First-principles data

compound; space group; method; calculated band gap [eV]; experiment
tetragonal Y5Sb4; I4/m; r²SCAN; 0.0; -
CaBeAsF; P4/nmm; HSE06; 1.8; -
BiMg2O4; Fd-3m; HSE06; 0.7; -
cubic Sc2O3; Ia-3; HSE06; 5.7; band gap 5.7 eV
monoclinic Ti2Sn3O10; P2_1; HSE06; 3.5; -
GaAsS3; Cmc21; G0W0 with spin-orbit coupling; 1.4; -
tetragonal TlGaTe2; I4/mcm; HSE06; 0.9; band gap 0.84 eV (thermal gap from electrical transport)
triclinic AgSb2F12; P-1; HSE06; 2.9; -
LaCo2Ga5; Immm; r²SCAN; 0.0; -
ScAlO3 perovskite; Pnma; HSE06; 6.6; -
rhombohedral CdAlSbTe; R3m; HSE06; 1.6; -
Ca4Sn3O10; Cmce; r²SCANh; 4.1; -
orthorhombic ordered GaSn0.5Ge0.5S3; Fdd2; G0W0 with spin-orbit coupling; 2.6; -
Ag3AsO4; P-3m1; HSE06; 1.3; Ag3AsO4 (P-43n): band gap 1.6 eV (powder)
monoclinic Ag2CdSiSe3S; Cm; HSE06; 1.5; -
orthorhombic MgIn2Cl4; Pbam; HSE06; 2.2; -
monoclinic Ge2Te3; C2; HSE06; 1.5; -
monoclinic Al4TiO8; C2/m; r²SCAN; 2.9; -
SrBiO3; P21/c; HSEsol; 1.4; -
monoclinic Al4SiO8; P2_1; HSE06; 6.1; Al4SiO8 (mullite, Pbam): band gap 7.7 eV (single crystal, 2:1-mullite)
monoclinic MoTe2O7; P2_1/c; r²SCAN; 3.2; -
monoclinic Tl2Ge2Se5; C2/c; HSE06; 2.1; Tl2Ge2Se5 (monoclinic): band gap 2.0 eV
tetragonal CaGa2SnN4; I-42m; GW (G0W0 from HSE06); 2.6; -
orthorhombic Li2O; Pnma; HSE06; 7.5; Li2O (Fm-3m): band gap 8.0 eV